Simulation summary

| Crystal | Symmetry | Case | Functional | Average volume per atom [Å3/atom] | measured |
|---|---|---|---|---|---|
| monoclinic GaBiS₂ | P2/c, monoclinic | - | PET-OMat-S (machine-learned potential) | 23.3 | - |
| trigonal TaWS₃Se | P3m1, trigonal | - | rVV10 | 20.0 | - |
| Mg2PtAg | Fm-3m | - | r²SCAN | 16.6 | - |
| tetragonal NbAu₂ | I4/mmm, tetragonal | - | BLYP | 18.9 | NbAu2 (P6/mmm): volume = 16.89 Å³/atom (diffraction) |
| Ba2MgO2Cl2 | C2/m | - | r2SCAN+D3(BJ)-ATM | 22.4 | - |
| orthorhombic ordered Si₀.₅Ge₀.₅ | Fmmm, orthorhombic | biaxial ε∥ = -0.5%, (001) plane | GFN1-xTB (tight binding) | 24.1 | - |
| Fr2Li3Cl5 | C2/m | - | PET-MAD-S 1.6 (machine-learned potential) | 27.9 | - |
| tetragonal PdB | I4/mmm, tetragonal | - | BLYP | 14.2 | - |